Calculated properties

GW (G₀W₀@PBEsol) predicts that AlSb has a calculated VBM–CBM gap of 1.74 eV. As measured, it has a band gap of 1.63 eV (zincblende).

HSE06@PBE predicts that monoclinic Cd$_{3}$AlGaSnO$_{8}$ in #8 has a calculated VBM–CBM gap of 2.06 eV.

DFT-HSE06 predicts that Hg3Zn3STe5 in P3m1 has a calculated VBM–CBM gap of 0.26 eV.

GLLB-SC gives trigonal GaAlN$_{2}$ in #156 a calculated VBM–CBM gap of 4.17 eV.

DFT-PBEsol predicts that KHgSb in P63mc has a calculated VBM–CBM gap of 0.00 eV. Experiment gives KHgSb (P63/mmc) a band gap of 0.2 eV (roughly, an indirect gap, at 10 K, by angle-resolved photoemission, on a single crystal).

mBJ predicts that orthorhombic Sn$_{2}$HfTiO$_{6}$ in #38 (on the lattice of Pb2HfTiO6) has a calculated VBM–CBM gap of 2.16 eV.

GFN1-xTB (tight binding) gives orthorhombic W$_{3}$MoS$_{8}$ in #44 (-3% uniaxial strain along [100]) a calculated VBM–CBM gap of 1.63 eV. When Mo0.25W0.75S2 (alloy, P63/mmc) is measured, the band gap is 2.27 eV (1 layer, 300 K, scanning tunnelling spectroscopy).

TPSS predicts that cubic Ba$_{2}$ZrTiO$_{6}$ in #225 (-1.5% uniaxial strain along [111]) has a calculated VBM–CBM gap of 2.51 eV. In experiments on unstrained Ba2ZrTiO6 (alloy, Pm-3m), the band gap is 3.3 eV (diffuse reflectance).

HSEsol predicts that CdHfNSb in P3m1 has a calculated VBM–CBM gap of 0.64 eV.

DFT-PBE predicts that triclinic Li$_{2}$CuW$_{2}$O$_{8}$ in #2 (remark: doubtful) has a calculated VBM–CBM gap of 0.52 eV.

PBE0 gives trigonal Ga$_{2}$PAs in #156 (on the lattice of In2PAs) a calculated VBM–CBM gap of 0.00 eV. Measurements on unstrained GaP0.5As0.5 (alloy, F-43m) find a band gap of 2.05 eV.

HSE06@PBE predicts that rhombohedral NaBe$_{2}$BO$_{3}$F$_{2}$ in #155 has a calculated VBM–CBM gap of 7.39 eV.